DFT results

Q: What does DFT (PBE) give for the (11-20) surface of ferroelectric LiNbO3 [R3c] (10.4 Å film)?
A: The electron affinity is 3.50 eV.
When LiNbO3 (R3c) is measured, the electron affinity is 1.5 eV.

Task: estimate the AM05 result for a (010) slab of monoclinic TaNbO5 [No. 8] (7.7 Å film).
Answer: electron affinity 3.92 eV

Task: estimate the WC result for a (100) slab of tetragonal LiCoPO4 [No. 82] (7.1 Å film).
Answer: electron affinity 5.25 eV

Task: estimate the DFT (PBE) result for a (110) slab of tetragonal SnGeO4 [No. 109] (7.0 Å film).
Answer: electron affinity 6.32 eV

Task: estimate the DFT (PBE) result for a (100) slab of monoclinic HfZrO4 [No. 4] (10.2 Å film).
Answer: electron affinity 3.72 eV

Task: estimate the DFT (PBE) result for a (010) slab of monoclinic HfO2 (5.2 Å film).
Answer: electron affinity 1.99 eV
Measurements on HfO2 (phase not stated) find an electron affinity of 2.7 eV.

Task: estimate the r2SCAN meta-GGA result for a (11-20) slab of rhombohedral Zn2SeTe [No. 160] (6.2 Å film).
Answer: electron affinity 3.56 eV

Task: estimate the MS2 result for a (110) slab of cubic AlAs (6.0 Å film).
Answer: electron affinity 5.09 eV
Experiment gives AlAs (zincblende, F-43m) an electron affinity of 3.5 eV (298 K).

Q: What does HSE06 hybrid DFT give for a (001) slab of monoclinic TiGe2O6 [No. 5] (17.6 Å film)?
A: The electron affinity is 3.66 eV.

Q: What does vdW-DF-cx give for P substituting for As in a sheet of WAsBr (under +2% of biaxial strain in its plane, 1 in 12) (remark: doubtful)?
A: The electron affinity is 5.32 eV.

Q: What does DFT (PBEsol) give for a 2D form of In4Te3S (remark: doubtful)?
A: The electron affinity is 4.32 eV.

Task: estimate the HSEsol result for a (11-20) slab of trigonal Cd2SSe [No. 156] (8.6 Å film).
Answer: electron affinity 4.11 eV

Q: What does HSE06@PBE give for a (110) slab of β-SiC (6.2 Å film, hydrogen-capped)?
A: The electron affinity is 2.35 eV.

Q: What does DFT (PBEsol) give for a (11-20) slab of trigonal MgZn3O4 [No. 156] (8.1 Å film)?
A: The electron affinity is 4.19 eV.

Q: What does revPBE give for a sheet of LaYGeI2 [R3m] (2 layers) (remark: doubtful)?
A: The electron affinity is 4.57 eV.

Task: estimate the optB88-vdW result for a sheet of Hf3ZrSe8 [P2/m] (2 layers).
Answer: electron affinity 5.30 eV

Q: What does DFT (PBE) give for a (010) slab of orthorhombic Li2PdO2 [No. 71] (7.6 Å film)?
A: The electron affinity is 3.17 eV.

Q: What does DFT (PBEsol) give for a (100) slab of tetragonal In2Al3As5 [No. 119] (6.2 Å film)?
A: The electron affinity is 4.97 eV.

Task: estimate the PBE+D3(BJ) result for a (110) slab of tetragonal Sr2SeS [No. 123] (9.3 Å film).
Answer: electron affinity 2.05 eV

Q: What does r2SCAN meta-GGA give for a (100) slab of orthorhombic Si5CGe4 [No. 44] (3.7 Å film)?
A: The electron affinity is 4.41 eV.

Task: estimate the HSE06@PBE result for a (11-20) slab of trigonal Mg3SSeTe [No. 156] (6.4 Å film).
Answer: electron affinity 2.98 eV

Q: What does DFT (PBEsol) give for a (110) slab of zinc-blende SnC [No. 216] (8.9 Å film, hydrogen-capped)?
A: The electron affinity is 2.77 eV.

Task: estimate the PBE+D3(BJ) result for the (110) surface of zinc-blende InP [F-43m] (12.5 Å film).
Answer: electron affinity 3.87 eV
In experiments on the (110) surface of InP (F-43m), the electron affinity is 4.4 eV ((110) face, derived from the photoelectric threshold).

Q: What does DFT (PBE) give for a (100) slab of orthorhombic Si3CGe2 [No. 44] (3.6 Å film)?
A: The electron affinity is 4.17 eV.